DFT results

LiSrCuF6 (P312), +1.5% uniaxial strain along [1-100] by r2SCAN → calculated VBM–CBM gap 2.1 eV
BeZnTe2 (Pmc2_1, orthorhombic) by r2SCAN+D4 (remark: doubtful: it includes the strain energy of another functional's geometry) → formation enthalpy -0.5 eV/atom
Mg3BAsO3 (P6_3/mmc, hexagonal) by TPSS (remark: doubtful: it includes the strain energy of another functional's geometry) → formation enthalpy -2.0 eV/atom
BiTeF (P3m1), +0.8% uniaxial strain along [11-20] by r2SCAN+D3(BJ) → mean atomic volume 25 Å^3/atom
CsLiTe (P4/nmm, tetragonal) by PET-OMAD-S (machine-learned potential) (remark: without LO-TO splitting) → top zone-centre optical mode 303 cm-1
K2NiF4-type Rb2MgF4 (I4/mmm, tetragonal) by PET-MAD-S 1.6 (machine-learned potential) → mean atomic volume 16 Å^3/atom
K4BaSnSe2Te2 (Pm, monoclinic) by PET-OMat-S+D3(BJ) (machine-learned potential) (remark: without LO-TO splitting) → top zone-centre optical mode 224 cm-1
Bi2VSbO8 (I-4, tetragonal), at 10 GPa by DD-r2SCANH → calculated direct gap Eg,dir 3.640 eV
RbK3Cu4O4 (Imm2, orthorhombic) by PBEsol (remark: doubtful) → electron effective mass m* 1.17 m_0
L12 MnNi3 (Pm-3m, cubic), +2% uniaxial strain parallel to [001] by MEAM (force field) → mean atomic volume 11 Å^3/atom; vs expt.: unstrained MnNi3 (Pm-3m): volume 11.60 Å³/atom (diffraction)
YCs2BiSeS3 (Pm, monoclinic) by LDA → electron effective mass m* 0.38 m_0
Zr10AgAu (C2/m, monoclinic) by PBEsol → lowest zone-center optical phonon frequency (negative if imaginary) -29.33 cm-1